Computed values

Crystal & Symmetry & System & expt. & Theory & Remark & Result \\
\hline
Al3GeZr2 & No. 25 & - & - & DFT-PBEsol & - & lowest q = 0 optical phonon frequency ν_opt (minus sign if imaginary) 93.38 1/cm \\
NiRuTa2 & No. 123 & - & - & PET-OMat-S (machine-learned potential) & - & average volume per atom 15.2 Å^3/atom \\
L21 Co2FeSn & - & - & Co2FeSn (Fm-3m): saturation moment per atom = 1.295 μB (film, 5 K, magnetometry) & DFT-PBEsol & - & total magnetic moment per atom 1.38 μB/atom \\
PtRhTi & No. 194 & - & - & HSE12s & - & average volume per atom 14.5 Å^3/atom \\
Mg5Se3Te2 & R3m & - & - & MACE-MPA-0 (machine-learned potential) & - & average volume per atom 29.9 Å^3/atom \\
HfN2Zn & No. 122 & under biaxial strain of +1.6% in the (001) plane & - & GW (G0W0@HSE06) & - & computed Eg 3.43 eV \\
BaAgZn2Ga & Imm2 & - & - & vdW-DF3-opt1 & doubtful: it includes the strain energy of another functional's geometry & E_f -0.28 eV atom⁻¹ \\
AgCo4Sn & F-43m & - & - & DFT-r2SCAN & - & near-Fermi-level density of states (DOS, window half-width ≈ 0.2 eV) 0.987 states/eV per atom; spin polarization P close to the Fermi level -58.43 %; largest atomic spin magnetic moment 1.993 μB \\
Mg3Cd2O5 & I4/mmm & - & - & DFT-r2SCAN & - & E_f -2.23 eV atom⁻¹ \\
CsSnP & R3m & - & - & DFT-PBEsol & - & elastic modulus C13 16.38 GPa; elastic modulus C33 49.67 GPa; elastic modulus C44 18.28 GPa; Voigt-Reuss-Hill Poisson ratio ν_VRH 0.245; polycrystalline longitudinal elastic wave velocity vl 3.320 km/s; transverse sound velocity vt of the polycrystalline aggregate 1.930 km/s \\
Rb2Cd2F4BrCl & I4mm & - & - & r²SCAN+D4 & - & E_f -2.34 eV atom⁻¹ \\
Fe2OsP8Ru & No. 12 & +2% [001] uniaxial strain & - & DFT-HSE06 & without LO-TO splitting & highest-frequency Γ mode without LO–TO splitting 511 1/cm \\
CsKPdSi2 & P-6m2 & - & - & DFT-HSE06 & - & crystal density 2.662 g/cm^3; mean NN distance 2.718 Å; lattice parameter a 5.997 Å; cell length c 6.702 Å; mean distance between the Si site and its first-shell neighbors 2.105 Å \\
In4PbS3 & I4/mmm & - & - & N12 & - & average volume per atom 24.0 Å^3/atom \\
CoCuGaSc & No. 216 & - & - & DFT-HSE06 & doubtful: a missing or small moment may come from starting with too little spin, or none & lowest q = 0 optical phonon frequency ν_opt (minus sign if imaginary) 114.3 1/cm \\
Cs2FO3Sb & No. 107 & - & - & DFT-PBEsol & - & E_f -1.80 eV atom⁻¹ \\